## SnSSe (space group I212121)
M06-2X results
calculated band-gap energy: 4.9 eV
experimental value: SnSSe (alloy, P-3m1): band gap = 1.59 eV (nanostructure, diffuse reflectance)